{"formula": "Be₂Zn₃S₃Te₂", "sg": "R3m", "xc": "MACE-MPA-0 (machine-learned potential)", "E_form [eV/atom]": -0.57}
{"formula": "Mn₄NiC₂As", "sg": "P6̄m2", "xc": "r2SCAN", "ρ [g/cm3]": 7.076, "mean nearest-neighbor separation [Å]": 2.141, "unit cell dimension a [Å]": 2.924, "unit-cell edge length c [Å]": 11.96, "avg. NN distance at the Ni site (12 neighbors) [Å]": 2.736}
{"formula": "TiV2AlC2", "sg": "P63/mmc", "xc": "r2SCAN", "volume per atom [Å3/atom]": 11.3}
{"formula": "C₁₂H₄I₄Se₂S₄", "sg": "P1̄", "xc": "rVV10", "E_form [eV/atom]": 0.16}
{"formula": "Fe₃PtPdNi₇", "sg": "Pmmm", "xc": "EAM (force field)", "shear modulus (VRH average) [GPa]": 53.49, "Young's modulus E in the Hill approximation [GPa]": 144.6, "Voigt-Reuss-Hill Poisson ratio ν_VRH": 0.351, "aggregate compressional wave velocity VP [km s⁻¹]": 4.726, "transverse acoustic velocity vT in polycrystalline form [km s⁻¹]": 2.263, "θD from elastic constants [K]": 334.1}
{"formula": "Pd₄Au₅", "sg": "I4/mmm", "xc": "PBEsol", "unit cell dimension a [Å]": 8.500, "unit-cell edge length c [Å]": 3.947, "ρ [g/cm3]": 16.43, "mean nearest-neighbor separation [Å]": 2.799}
{"formula": "PuRh₃", "sg": "Pm3̄m", "xc": "r²SCAN+SOC", "volume per atom [Å3/atom]": 15.7, "experiment": "volume = 16.11 Å³/atom (diffraction)"}
{"formula": "Ba2SrY3Ag3Ga3", "sg": "Imm2", "xc": "PBEsol", "E_form [eV/atom]": -0.26}
{"formula": "MnFe₅Al₆", "sg": "P4/mmm", "case": "+3.38% shear, axes [110] and [001]", "xc": "LDA", "total magnetic moment per atom [μB per atom]": 0.40}
{"formula": "Sc5Ru4In", "sg": "P4/mmm", "xc": "HSEsol+SOC", "density of electronic states g(E) within roughly 0.2 eV on either side of the Fermi level [states/eV per atom]": 0.413}
{"formula": "Hf₈Cr", "sg": "I4/mmm", "case": "cell parameters taken from Nb₈Cr", "xc": "vdW-DF-C09", "calculated Eg [eV]": 0.00}
{"formula": "Bi2InO4F", "sg": "C2/m", "case": "+1.6% biaxial strain in the (001) plane", "xc": "MACE-MPA-0 (machine-learned potential)", "volume per atom [Å3/atom]": 14.8}
{"formula": "Zr₄Li", "sg": "C2/m", "xc": "PET-OMAD-S (machine-learned potential)", "remark": "without LO-TO splitting", "highest optical phonon frequency at Γ [cm⁻¹]": 409}
{"formula": "MnP-type NiSi", "case": "+6.75% shear, axes [001] and [010]", "xc": "PBEsol", "calculated Eg [eV]": 0.00, "experiment": "unstrained NiSi (Pnma): band gap = 0 eV (a metal, no gap)"}
{"formula": "Rb₂Ag₂HfS₄", "sg": "C222", "xc": "PBEsol", "volume per atom [Å3/atom]": 26.4}
{"formula": "SnC", "sg": "P6₃/mmc", "xc": "GW (G₀W₀@r²SCAN)", "calculated Eg [eV]": 0.30}